{"compound": "BaCa2P2", "space_group": "P-3m1", "method": "LDA", "volume [Å³/atom]": 29.0}
{"compound": "Au2Ni3AgIn2", "space_group": "C222", "method": "PBEsol", "volume [Å³/atom]": 15.1}
{"compound": "Ge2F2IBr", "space_group": "Cc", "method": "r²SCAN+rVV10", "volume [Å³/atom]": 23.8}
{"compound": "ScSbF6", "space_group": "C2/m", "method": "r²SCAN", "volume [Å³/atom]": 17.8}
{"compound": "ordered Sn0.5Ge0.25Si0.25", "space_group": "P3m1", "method": "BEEF-vdW", "volume [Å³/atom]": 29.5}
{"compound": "Pd2AgZn6", "space_group": "P-62m", "method": "r²SCAN+SOC", "volume [Å³/atom]": 14.6}
{"compound": "ordered Ge0.375Si0.625", "space_group": "R3m", "system": "uniaxially strained by +1.6% along [0001]", "method": "HSE12s", "volume [Å³/atom]": 21.3}
{"compound": "Rb2LiZrOF5", "space_group": "I4mm", "method": "PBEsol", "volume [Å³/atom]": 15.2}
{"compound": "BeAu2GeO4", "space_group": "I-4", "method": "PBEsol", "volume [Å³/atom]": 11.9}
{"compound": "Ba2CaSeO6", "space_group": "Fm-3m", "method": "PBEsol", "volume [Å³/atom]": 13.6}
{"compound": "palmierite (K2PbS2O8)", "method": "LDA", "volume [Å³/atom]": 13.0, "expt.": "volume 13.72 Å³/atom (diffraction)"}
{"compound": "NaCdP", "space_group": "P63/mmc", "method": "vdW-DF", "volume [Å³/atom]": 24.5}
{"compound": "LiAlSiSe4", "space_group": "I-4", "method": "HSE06", "volume [Å³/atom]": 24.3}
{"compound": "Nowotny–Juza lithium zinc arsenide", "system": "at a pressure of 3 GPa", "method": "LDA", "volume [Å³/atom]": 15.6}
{"compound": "ordered GaP0.5As0.5", "space_group": "Cm", "method": "HSEsol", "volume [Å³/atom]": 21.1}
{"compound": "hexagonal Sc3In", "space_group": "P6_3/mmc", "method": "HISS", "volume [Å³/atom]": 23.5, "expt.": "volume 23.13 Å³/atom (diffraction)"}